Simulation summary

| Crystal | Space group | System | Method | Remark | Result | expt. |
|---|---|---|---|---|---|---|
| GdCo2IrPt2 | Imma | - | r2SCAN+SOC | - | net spin moment 1.8 Bohr magnetons per atom | - |
| Cu3Mn | R-3m | - | DFT (PBEsol) | not the ground state | N(E) within ~0.2 eV of EF 0.618 states/eV per atom; Fermi-surface average of vF 3.817 10⁵ m/s; spin polarization P close to the Fermi level -26.19 %; elastic stiffness coefficient c11 264.5 GPa; elastic stiffness coefficient c12 117.9 GPa; elastic stiffness coefficient c13 66.24 GPa | - |
| Cu2CdGeSSe3 | Cm | at 4 GPa | HSE12s | - | calculated bandgap energy 1.4 eV | - |
| Mo3Cu2Al3 | P3m1, no. 156 | fixed Ta3Cu2Al3 cell | r2SCAN meta-GGA | - | mean nearest-neighbour (NN) spacing 2.584 angstrom; average Mo-site bond length (first coordination sphere) 2.871 angstrom | - |
| WC-type zirconium monosulfide | P-6m2, no. 187 | - | r2SCAN meta-GGA | - | volume 18 Å³ per atom | ZrS (P4/nmm): volume 19.88 Å³/atom (diffraction) |
| MgAu6In | P-6m2, no. 187 | - | r2SCAN meta-GGA | - | e-ph resistivity at 300 K (I ∥ ab) 12.51 μΩ cm; c-axis electron-phonon resistivity at 300 K 8.744 μΩ cm; dimensionless electron–phonon coupling λel-ph 0.468; average distance an electron travels between collisions at 300 K 10.67 nm | - |
| MgSn | Pm-3m | - | DFT (PBEsol) | - | N(E) within ~0.2 eV of EF 0.480 states/eV per atom; polarization-averaged intraband plasma energy 10.36 eV; product of resistivity and electron mean free path, averaged over directions 6.787 10⁻¹⁶ Ω m² | - |
| Ti4S7O | P1, no. 1 | - | MACE-MPA-0 (machine-learned potential) | doubtful | lowest zone-center optical phonon frequency (negative if imaginary) 50.64 cm⁻¹ | - |
| MgHgZnSe3 | P3m1, no. 156 | (11-20)-plane biaxial strain: -3%, cell clamped out of plane | Hartree-Fock | - | strain energy Es 20.40 meV/atom; mean in-plane stress (negative in compression) -4.086 GPa | - |
| YGaAl2 | P4/mmm | - | PBEsol+SOC | - | N(E) within ~0.2 eV of EF 0.400 states/eV per atom | - |
| beta-gallium oxide | C2/m, no. 12 | +3% equibiaxial strain in (010) | DD-r2SCANH | - | calculated smallest direct gap 5.098 eV | unstrained Ga2O3 (β, C2/m): smallest direct gap 4.9 eV (ARPES) |
| Ta5Rh2 | I4/mmm, no. 139 | - | HSE06 hybrid DFT | - | formation energy -0.3 eV/atom | - |
| K4H4TeSSe2 | Cm | - | HSE12s | - | volume 27 Å³ per atom | - |
| 2H-copper aluminum oxide | - | - | r2SCAN meta-GGA | - | volume 10 Å³ per atom | volume 9.99 Å³/atom (diffraction) |
| Mg2Zn5Te7 | R3m, no. 160 | - | SOGGA | - | formation energy -0.4 eV/atom | - |
| K3TaO8 | I-42m, no. 121 | fixed Rb3TaO8 cell | DFT (PBEsol) | - | mean nearest-neighbour (NN) spacing 1.870 angstrom; average K-site bond length (first coordination sphere) 3.033 angstrom | - |
| VNi5 | F-43m, no. 216 | - | SevenNet-0 (machine-learned potential) | - | speed of sound (longitudinal, polycrystalline) 5.496 km/s; transverse sound velocity vt of the polycrystalline aggregate 2.665 km/s; Debye temperature (elastic) 395.5 K | - |
| spinel zinc gallate | Fd-3m, no. 227 | - | HSE06 hybrid DFT | - | volume 10 Å³ per atom | - |
| Ag2TiCrS4 | P2/m | - | DFT (PBEsol) | - | volume 18 Å³ per atom | - |
| InB4NP4 | R3m, no. 160 | fixed InB4NAs4 cell | PET-MAD-S 1.6 (machine-learned potential) | - | lowest zone-center optical phonon frequency (negative if imaginary) 79.35 cm⁻¹ | - |
| ZrMoZn4 | F-43m, no. 216 | - | r2SCAN meta-GGA | - | lowest zone-center optical phonon frequency (negative if imaginary) 103.8 cm⁻¹ | - |
| La2B3C | Imm2 | - | optB88-vdW | doubtful: it includes the strain energy of another functional's geometry | formation energy -0.2 eV/atom | - |
| wurtzite magnesium selenide | - | - | DSH | - | calculated bandgap energy 4.4 eV | MgSe (zincblende, F-43m): band gap 4.0 eV |
| Y2GeMoO8 | I-4 | - | r2SCAN meta-GGA | - | volume 12 Å³ per atom | - |